MACE-MPA-0 (machine-learned potential) predicts that tetragonal Ni6WMo (P4/mmm) (1 + 1 superlattice) has a volume of 12 Å³ per atom.
PBEsol gives tetragonal GeSnC (I41md) a formation energy of 0.8 eV per atom.
PBEsol predicts that tetragonal CuUP2 (P4/nmm) has a formation energy of -0.6 eV per atom.
MS0 predicts that monoclinic BiSbNb2O8 (Cm) (1 + 1 superlattice) (remark: doubtful) has a mean electron effective mass of 1.68 electron masses.
r2SCAN gives orthorhombic TiZrHf4N2 (Cmmm) (1 + 1 superlattice) a mean distance from Ti to its 2 nearest neighbours of 2.378 Å.
PET-OMAD-S (machine-learned potential) gives tetragonal ZnPd2Ag2Sr2Ge3 (P-4m2) (1 + 1 superlattice) an elastic constant C44 of 34.38 GPa, a highest zone-centre vibration of the computed cell of 212.9 cm⁻¹, a Poisson's ratio (Hill average) of 0.347, a longitudinal speed of sound in a polycrystal of 3.992 km/s, a transverse speed of sound in a polycrystal of 1.934 km/s and an elastic Debye temperature of 238.3 K.
LDA predicts that trigonal Rb3Cs3TeSe5 (P31m) (1 + 1 superlattice) has a formation energy of -0.9 eV per atom.
r2SCAN gives Ir4Rh (I4/m) a volume of 14 Å³ per atom.
SG4 gives Zr2SnPt (Amm2) (1 + 1 superlattice) a density of states within about 0.4 eV of the Fermi level of 0.930 states/eV per atom.
r2SCAN predicts that rhombohedral CdMgGe2P4 (R3m) (1 + 1 superlattice) has a density of 3.695 g/cm³, a mean distance to the nearest neighbour of 2.350 Å, a lattice constant a of 3.994 Å, a lattice constant c of 39.60 Å, a mean distance from Mg to its 4 nearest neighbours of 2.479 Å and a mean distance from Cd to its 4 nearest neighbours of 2.500 Å.
OFR2 predicts that α-ditantalum carbide (P-3m1) has a volume of 14 Å³ per atom. In experiments on it, the volume is 13.77 Å³/atom (293 K, diffraction).
MACE-MPA-0 (machine-learned potential) gives cubic SnFeTaLi (F-43m) a volume of 14 Å³ per atom.
HSE06 gives orthorhombic SnGeSi2C2 (Pmm2) (2 + 2 superlattice) a calculated band gap of 0.0 eV.
r2SCAN gives trigonal Hf2O (P-3m1) a volume of 15 Å³ per atom.
HSE06 gives tetragonal hafnium diantimonide (P4/nmm) a density of states within about 0.4 eV of the Fermi level of 0.290 states/eV per atom.
WC gives Ti4MnCr (Cmme) (2 + 2 superlattice) a density of states within about 0.4 eV of the Fermi level of 1.448 states/eV per atom, a spin polarisation near the Fermi level of -7.15 % and a largest spin moment on one atom of 1.307 μB.
HSE06 predicts that hexagonal AgHf2N (P63/mmc) has a formation energy of -0.9 eV per atom.
HISS gives a 2D sheet of boron monoselenide (two layers, parallel, Se over Se) a calculated band gap of 3.8 eV.
r2SCAN gives orthorhombic AuPdV (Pmmm) (1 + 1 superlattice) a formation energy of -0.2 eV per atom.
optPBE-vdW gives rhombohedral CdAgCuAuSc4 (R-3m) (2 + 2 superlattice) a formation energy of -0.4 eV per atom.
rVV10 predicts that YLuH2ClI3 (P3m1) (1 + 1 superlattice) has an elastic constant C33 of 36.71 GPa, an elastic constant C44 of 7.34 GPa, a highest zone-centre vibration of the computed cell of 1012 cm⁻¹ and a Poisson's ratio (Hill average) of 0.266.
PBEsol gives HfTiCo2Pd2In2 (P4/nmm) (2 + 2 superlattice) a density of states within about 0.4 eV of the Fermi level of 0.646 states/eV per atom, a spin polarisation near the Fermi level of 7.09 % and a largest spin moment on one atom of 0.679 μB.
GLLB-SC predicts that Mg2SeS (Pca21) (2 + 2 superlattice) has a mean electron effective mass of 0.27 electron masses.
BEEF-vdW predicts that 3R-niobium(IV) sulfide has a density of states within about 0.4 eV of the Fermi level of 0.709 states/eV per atom.
r2SCAN predicts that tetragonal TiZrGe (P4/nmm) has a density of 6.459 g/cm³, a mean distance to the nearest neighbour of 2.742 Å, a lattice constant a of 3.829 Å, a lattice constant c of 7.425 Å and a mean distance from Zr to its 5 nearest neighbours of 2.812 Å.
r2SCAN gives HfZrIn6 (P4/nmm) (2 + 2 superlattice) a formation energy of -0.2 eV per atom.
TASK gives tetragonal Sn2Cd2Ir (P4/nbm) (2 + 2 superlattice) a calculated band gap of 0.0 eV.
PBEsol gives FeB-type TiSi (Pnma) a density of states within about 0.4 eV of the Fermi level of 0.401 states/eV per atom.
HSE06 predicts that hexagonal ZrBaAs2 (P63/mmc) has a calculated band gap of 0.0 eV.
HSEsol predicts that a sheet of GaSe (two layers, parallel, Se over Se) has a calculated smallest direct gap of 2.429 eV.
HSE06 gives orthorhombic SnY2Ge (Amm2) (3 + 3 superlattice) a calculated band gap of 0.0 eV.
MACE-MPA-0 (machine-learned potential) predicts that monoclinic PtPdLa2Ge4 (C2/m) (2 + 2 superlattice) has a volume of 22 Å³ per atom.